DFT results

Crystal, Symmetry, Method, Average volume per atom [Å^3/atom], expt.
ZrRuCoGa, F-43m, DFT-PBEsol, 14, -
Fr2MgSe2, Ibam, DFT-PBEsol, 38, -
magnesium scandium oxide Mg2Sc6O, Fm-3m, MACE-MPA-0 (machine-learned potential), 21, -
YPo, Fm-3m, HISS, 31, volume 30.53 Å³/atom (diffraction)
CoNiCu2 intermetallic, C2/m, DFT-PBEsol, 11, -
hafnium zirconium sulfide HfZr2S6, P-31m, DFT (LDA), 21, -
CsThS2F, P21/m, DFT-PBEsol, 31, -
Hf3Fe4In intermetallic, C2/m, DFT-HSE06, 15, -